Computed values

compound; space group; system; theory; volume [Å3/atom]; measured
In2Te; P4/nmm; -; DFT-PBEsol; 28.5; -
barium zinc antimonide (BaZnSb2); P21/m, #11; -; r2SCAN+rVV10; 30.0; -
Rb2Au3Tl; Pmma; -; r2SCAN+rVV10; 28.8; volume = 28.76 Å³/atom (293 K, diffraction)
lead iodide (PbI2); P-3m1, #164; -; r2SCAN+rVV10; 42.5; PbI2 (R-3m): volume = 41.84 Å³/atom (diffraction)
BiBO3; R3m, #160; -; DFT-r2SCAN; 12.4; BiBO3 (P21/c): volume = 13.07 Å³/atom (diffraction)
strontium ruthenium boride (SrRu2B2); I4/mmm, #139; -; DFT-r2SCAN; 16.8; -
C4H2N2; P-1, #2; -; HSE06+D3; 12.3; -
rhenium tin arsenide (Re3SnAs6); I4/mmm, #139; -; r2SCAN+rVV10; 17.2; -
palladium copper hydride (PdCu2H2); P-3m1, #164; -; DFT-r2SCAN; 8.8; -
Fe2N; P-3m1; -; DFT-r2SCAN; 10.2; Fe2N (P-31m): volume = 9.75 Å³/atom (diffraction)
Li2MgIn; Fm-3m; -; DFT-r2SCAN; 18.6; -
AgScP2S6; P-31c; -; r2SCAN+D4; 21.4; volume = 21.28 Å³/atom (diffraction)
BiCH3Cl2; Cm, #8; -; optB86b-vdW; 19.3; -
Th2PoTe; Fm-3m, #225; -; r2SCAN+rVV10; 29.4; -
silver gallium oxide (Ag6GaO2); P-3m1, #164; treated as non-magnetic; DFT-r2SCAN; 14.6; -
sodium platinum antimonide (NaPtSb); F-43m, #216; -; DFT-r2SCAN; 21.7; -
K-Hg-In compound K2HgIn6; P-3m1, #164; -; DFT-r2SCAN; 29.2; -
Li-Hg-Pb compound Li2HgPb; Fm-3m, #225; -; r2SCAN+rVV10; 19.2; -
CaCuI; P-3m1; -; rev-vdW-DF2; 28.9; -
BeLiB4N5; Pbcm, #57; -; r2SCAN+rVV10; 9.0; -
HfC2N4; C2/c, #15; -; r2SCAN+rVV10; 15.2; -
Li2CN2; I4/mmm; -; r2SCAN+rVV10; 11.5; volume = 11.78 Å³/atom (diffraction)
Nb-Zn-Ga compound NbZnGa2; P4/mmm, #123; -; DFT-r2SCAN; 15.3; -
magnesium phosphide (MgP); Fm-3m, #225; -; DFT-PBEsol; 18.5; -
ScGa; Cmcm; -; DFT-r2SCAN; 19.9; volume = 19.98 Å³/atom (diffraction)
CuAlGe2As4; I-4; -; DFT-HSE06; 22.2; -
beryllium aluminum fluoride (Be2AlF7); P21, #4; -; r2SCAN+rVV10; 11.6; -
Ac2Pd5Ag; I4/mmm; -; DFT-r2SCAN; 20.2; -
scandium tungsten carbide (Sc3WC4); Immm, #71; -; DFT-r2SCAN; 11.9; -
lanthanum ruthenium phosphide (LaRu2P2); I4/mmm, #139; -; optB86b-vdW; 17.4; -
BiY2CaPo2; P-3m1, #164; -; r2SCAN+rVV10; 32.2; -
K3NaV2O7; C2/m; -; r2SCAN+rVV10; 15.6; -